| formula | symmetry | system | lab value | functional | remark | result |
|---|---|---|---|---|---|---|
| RhFr₂F₅ | P4/mmm | -3% biaxial strain in the (001) plane, other dimensions held | - | DFT (PBEsol) | - | net moment 0.0 μB per atom |
| Cu₃K₃P₂ | R3̄m | - | - | DFT (PBEsol) | doubtful | mean electronic relative permittivity 7.812; long-wavelength refractive index (mean over directions) 2.795 |
| GaInCdSe₂Te₂ | C2 | at 4 GPa | - | r2SCAN+D4 | without LO-TO splitting | top optical phonon 253 cm⁻¹ |
| AcLuO2Se | C2/m | - | - | SG4 | - | mean electron mass 0.39 electron masses |
| Pb3FeNb2O9 | P-3m1 | - | - | MACE-MPA-0 (machine-learned potential) | - | volume 14 Å³ per atom |
| HP3-SiS₂ | - | +0.8% biaxial strain in the (100) plane | unstrained SiS2 (I-42d): volume 21.34 Å³/atom (diffraction) | MACE-MPA-0 (machine-learned potential) | - | volume 23 Å³ per atom |
| MgBa₃O₄ | Pm3̄m | - | - | LDA (VWN) | - | mean electron mass 0.24 electron masses |
| LaMnAs | P4/nmm | - | - | vdW-DF-C09 | - | density of states within about 0.2 eV of the Fermi level 0.756 states/eV per atom; spin polarisation near the Fermi level -57.69 %; largest spin moment on one atom 1.444 μB |
| AuZnSr₄ | P4/mmm | - | - | r2SCAN-L | - | density of states within about 0.2 eV of the Fermi level 1.409 states/eV per atom |
| AlGa₂InO₆ | R3̄ | at 2.5 GPa | - | DFT (PBEsol) | - | calculated band gap 2.7 eV |
| CdZn₃O₂S₂ | C2 | +2% biaxial strain in the (001) plane | - | HSE03 | - | calculated band gap 1.9 eV |
| SrCaO2 | R-3m | - | - | PET-OMat-S (machine-learned potential) | - | volume 16 Å³ per atom |
| AuCuBeSiSe₄ | I4̄ | - | - | SCAN | - | volume 21 Å³ per atom |
| CrHfAs2 | P-3m1 | -2% biaxial strain in the (0001) plane | - | N12 | - | density of states within about 0.4 eV of the Fermi level 0.632 states/eV per atom; largest spin moment on one atom 2.228 μB; energy relative to the unstrained cell 7.114 meV/atom; mean in-plane stress, positive in tension -3.241 GPa |
| ZrHfO₄ | Cmmm | - | - | r2SCAN meta-GGA | - | volume 13 Å³ per atom |
| SnSi₂ | C2/m | - | - | DFT-LDA | - | calculated band gap 0.2 eV |